B19 PtV (space group Pmma) (under uniaxial strain of +1.6% in the [010] direction) was studied in DFT (r2SCAN), where its calculated energy gap equals 0.0 eV.
GaInAsP (space group P$\bar{4}$m2) (under uniaxial strain of +0.75% in the [001] direction) was studied in hybrid DFT (HSE06), where its calculated energy gap equals 1.1 eV.
Within GLLB-SC, GaInLi$_2$O$_4$ (space group I$\bar{4}$) is found to have a calculated energy gap of 4.8 eV.
AgTi$_2$ (space group I4/mmm) (under uniaxial strain of -0.5% in the [001] direction) was studied in DFT (LDA), where its calculated energy gap equals 0.0 eV.
GaIn$_2$Sc$_2$N$_5$ (space group R$\bar{3}$m) was studied in hybrid DFT (HSE06), where its calculated energy gap equals 2.8 eV.
NiZrSb (space group P6$_3$mc) (using the TiNiSb cell parameters) was studied in hybrid DFT (HSE06), where its calculated energy gap equals 0.0 eV.
Within DFT (r2SCAN), SiGe$_2$ (space group P$\bar{3}$m1) is found to have a calculated energy gap of 0.7 eV.
Within TPSSh, GaAuTi (space group F$\bar{4}$3m) (-3.6% (001) biaxial strain, out-of-plane dimension fixed) is found to have a calculated energy gap of 1.0 eV.
Within DFT-PBEsol, AlRu$_3$Ta$_2$ (space group Cmmm) is found to have a calculated energy gap of 0.0 eV.
B-ditantalum pentoxide (-1.5% isotropic strain within the (001) plane) was studied in HISS, where its calculated energy gap equals 5.6 eV. In experiments on Ta2O5 (phase not stated), the band gap is 4.0 eV (n-type).
stannite-type ZnAg$_2$GeSe$_4$ was studied in B3LYP, where its calculated energy gap equals 1.1 eV.
Within DFT-PBEsol, ordered Ti$_{0.5}$Hf$_{0.5}$Ga$_3$ (space group P4/mmm) (using the ScHfGa$_6$ cell parameters) is found to have a calculated energy gap of 0.0 eV.
Ag$_2$MgBa (space group R$\bar{3}$m) was studied in SOGGA, where its calculated energy gap equals 0.0 eV.
Within PBE0, In6WO12 (space group R-3) (-3.6% uniaxial strain along [0001], other dimensions held) is found to have a calculated energy gap of 4.7 eV.
AlAgScLi (space group I$\bar{4}$m2) was studied in DFT-PBEsol, where its calculated energy gap equals 0.0 eV.
Within HSE06+D3(BJ), InSbSe$_2$Te (space group Cm) is found to have a calculated energy gap of 0.2 eV.
Sn$_3$SeTe$_2$ (space group C2/c) (using the Pb$_3$SeTe$_2$ cell parameters) was studied in DFT (LDA), where its calculated energy gap equals 0.0 eV.
Within HSEsol, In$_3$ZnSbTe$_4$ (space group P1) (using the ZnIn$_3$AsTe$_4$ cell parameters) is found to have a calculated energy gap of 1.4 eV.
Within DD-r²SCANH, Rb4SnPbAs4 (space group I222) is found to have a calculated energy gap of 1.6 eV.
Within HSE12+SOC, La2RhAuC (space group P4/mmm) is found to have a calculated energy gap of 0.0 eV.
AuNaI$_2$ (space group P6$_3$/mmc) was studied in r²SCAN0, where its calculated energy gap equals 4.6 eV.
NaLaO$_2$ (space group R$\bar{3}$m) (using the LaCuO$_2$ cell parameters) was studied in hybrid DFT (HSE06), where its calculated energy gap equals 3.0 eV.
Within LAK, C49 zirconium disilicide (under uniaxial strain of -3% in the [100] direction) is found to have a calculated energy gap of 0.0 eV. In the lab, unstrained ZrSi2 (Cmcm) shows a band gap of 0 eV (metallic, no gap).
SnSi3 (space group Pmmn) (-0.75% biaxial strain in the (010) plane) was studied in GW (G₀W₀@r²SCAN), where its calculated energy gap equals 0.8 eV.
Within GW (G₀W₀@HSE06), ZnMgSi$_2$N$_4$ (space group I$\bar{4}$) is found to have a calculated energy gap of 5.0 eV.
wurtzite-kesterite ZnAg$_2$SiS$_4$ was studied in HISS, where its calculated energy gap equals 3.6 eV. Experiment gives it an optical gap of 3.28 eV (at an unstated temperature, by diffuse reflectance spectroscopy).
PdRbO$_6$Br (space group P312) was studied in hybrid DFT (HSE06), where its calculated energy gap equals 3.2 eV.
Within hybrid DFT (HSE06), AgCuZrMg (space group F$\bar{4}$3m) is found to have a calculated energy gap of 0.0 eV.
CoPt2 (space group C2/m) was studied in HISS, where its calculated energy gap equals 0.0 eV.
Within PBE0, 1T-hafnium(IV) sulfide (space group P$\bar{3}$m1) (-0.75% isotropic strain within the (0001) plane) is found to have a calculated energy gap of 2.7 eV. In the lab, unstrained HfS2 (P-3m1) shows a band gap of 2.0 eV (indirect).
Within PBE0, SnAg$_2$BeTe$_3$Se (space group P1) is found to have a calculated energy gap of 1.9 eV.
Zr$_3$SeS$_5$ (space group R3) (+1% (0001) biaxial strain, out-of-plane dimension fixed) was studied in DFT (LDA), where its calculated energy gap equals 0.8 eV.